DFT results

At the DFT (LDA) level, a Bi_Pt center in PtCdF6 [R-3] (substitution level 1/4) shows a net spin magnetization integrated over the cell of 0.972 μ_B and a largest local magnetic moment (spin contribution) of 0.147 μ_B.
At the PET-MAD-S 1.6+D3(BJ) (machine-learned potential) level, Ca2Cs5As3 [I4/mmm] shows a Voigt–Reuss–Hill shear modulus of 13.33 GPa, a polycrystalline Young's modulus (Hill) of 33.28 GPa, a single-crystal elastic constant C11 of 40.30 GPa, a single-crystal elastic constant C12 of 16.81 GPa, a single-crystal elastic constant C13 of 11.01 GPa and a single-crystal elastic constant C33 of 40.29 GPa.
At the GFN1-xTB (tight binding) level, Sb substituting for Se (site 7 of 7) in Nb2W2SSe7 [Pm] (14.3% Sb) shows a density of states within about 0.4 eV of the Fermi energy of 0.571 states/eV per atom.
At the optB88-vdW level, a W_Se[0] center (next to 3 Nb) in WNbSe4 [P-6m2] (relative to the pure elements, supercell of 24 atoms) (remark: doubtful: it includes the strain energy of another functional's geometry) shows a defect formation enthalpy ΔHf of 4.30 eV.
According to DFT-PBEsol, a (100)-oriented surface of Al3In2As5 [Imm2] (d_slab = 6.2 Å) has a mean nearest-neighbour (NN) spacing of 2.489 Å, a film thickness t from the outermost nuclear positions of 4.743 Å and a shortest interatomic distance d_min of 2.430 Å.
At the DFT-r2SCAN level, NiPt3Si4 [P2_1/m] shows an a-axis length of 5.480 Å, a lattice parameter b of 3.533 Å, a c lattice constant of 11.81 Å and an interaxial angle β in the conventional cell of 90.22 degrees.
According to r2SCAN+SOC, a (100)-oriented surface of Ta2CN [Imm2] (d_slab = 4.5 Å) (remark: doubtful: it includes the strain energy of another functional's geometry) has a surface energy of 3.17 J m-2.
At the DFT-HSE06 level, a (11-20)-oriented surface of Al2PAs [P3m1] (d_slab = 11.8 Å) shows an E_vac − E_VBM of 5.96 eV.
According to PBE+D3(BJ), a Cl_Se center (site 4 of 5) in Mo4S2Se5Te [P3m1] (dopant: Cl, 6.67%) has an a-axis length of 3.265 Å, a c lattice constant of 25.26 Å, a doped-site bond distance d_avg, averaged over the 3 nearest neighbours of 2.502 Å and a relative variation of the volume per atom of -0.403 %.
At the DFT (LDA) level, a (11-20)-oriented surface of AlB2-type HfB2 [P6/mmm] (d_slab = 10.9 Å) (remark: doubtful: it includes the strain energy of another functional's geometry) shows a surface energy of 4.38 J m-2.
At the DFT-r2SCAN level, a (001)-oriented surface of rutile SnO2 [P4_2/mnm] (d_slab = 8.1 Å) shows an electron affinity (EA) of 5.90 eV. Measurements on SnO2 (P42/mnm) find an electron affinity of 4.8 eV.
According to HSE06@PBE, A-type Lu2O3 has a calculated energy gap of 5.81 eV. When Lu2O3 (Ia-3) is measured, the band gap is 5.5 eV (optical edge).